First-principles data

crystal & space group & case & theory & atomic volume [Å³/atom] & experiment \\
\hline
SrNi3ZnAl & P2/m & - & MACE-MPA-0 (machine-learned potential) & 16.1 & - \\
cubic LiTaIrAl & No. 216 & - & MACE-MPA-0 (machine-learned potential) & 14.5 & - \\
hexagonal SrAuAs & No. 187 & - & MS-PBEl & 25.4 & - \\
tetragonal La$_{3}$Ga$_{2}$ & No. 139 & - & r2SCAN & 28.4 & - \\
tetragonal CoNiSi$_{2}$ & No. 99 & - & SevenNet-l3i5 (machine-learned potential) & 11.5 & - \\
orthorhombic Zn$_{2}$Cd$_{3}$SSe$_{4}$ & No. 44 & - & PBEsol & 25.0 & - \\
Be2Cd2STe3 & Pmm2 & - & HISS & 25.7 & - \\
orthorhombic LuTi$_{2}$AlGa$_{3}$ & No. 42 & - & PET-OMAD-S (machine-learned potential) & 16.9 & - \\
NbNi2Si3 & P-4m2 & - & HISS & 13.9 & - \\
TaTi2W2Mo & Amm2 & - & HSE06 & 16.3 & - \\
tetragonal Ti$_{4}$TaRu$_{3}$Al$_{2}$ & No. 99 & - & MACE-MPA-0 (machine-learned potential) & 15.4 & - \\
tetragonal Pb$_{3}$STe$_{2}$ & No. 139 & - & HSE06 & 32.1 & - \\
tetragonal SrCa$_{3}$Au$_{2}$Sb$_{2}$ & No. 115 & - & r2SCAN & 27.4 & - \\
CsZn2BO3Cl2 & R32 & - & SevenNet-0 (machine-learned potential) & 24.0 & - \\
tetragonal SnSSe & No. 109 & uniaxial strain ε = +0.5% along [110] & PBEsol & 24.8 & - \\
rhombohedral HfTiOS & No. 160 & - & r2SCAN & 13.3 & - \\
tetragonal Ta$_{3}$Pd$_{2}$ & No. 139 & -1% isotropic strain within the (001) plane & r2SCAN+SOC & 16.6 & - \\
Rb2TlNO4 & Imm2 & - & LDA & 16.4 & - \\
tetragonal MnCoGa & No. 107 & - & PBEsol & 12.1 & - \\
trigonal beryllium selenide & No. 164 & - & LDA & 17.5 & - \\
orthorhombic Cd$_{2}$Zn$_{2}$S$_{3}$Se & No. 25 & - & Stillinger-Weber (force field) & 22.9 & - \\
cubic SrCaCdGa & No. 216 & - & PBEsol & 27.5 & - \\
rhombohedral K$_{2}$H$_{6}$GeO$_{6}$ & No. 148 & - & PBEsol & 9.5 & - \\
rhombohedral Zr$_{2}$AuAl$_{3}$ & No. 166 & - & PBEsol & 17.4 & - \\
rhombohedral In$_{3}$Ga$_{2}$B$_{2}$P$_{7}$ & No. 160 & - & LDA & 19.4 & - \\
epsilon-Ti2N & P42/mnm & - & HSE06 & 12.1 & volume = 12.37 Å³/atom (diffraction) \\
Pb4Cd2Se5Te & P-3m1 & - & HSE06 & 28.0 & - \\
orthorhombic TaNb$_{3}$AsBi$_{3}$ & No. 25 & uniaxial strain ε = -1.2% along [010] & r2SCAN & 21.6 & - \\
tetragonal B$_{2}$NP & No. 115 & at p = 4 GPa & AM05 & 8.5 & - \\
monoclinic BaTiAs$_{2}$O$_{8}$ & No. 12 & - & PBEsol & 14.7 & - \\
tetragonal Sr$_{2}$PdLiN & No. 123 & - & PET-MAD-S 1.6 (machine-learned potential) & 21.4 & - \\
ZnSnSe & P3m1 & - & r2SCAN+SOC & 22.5 & - \\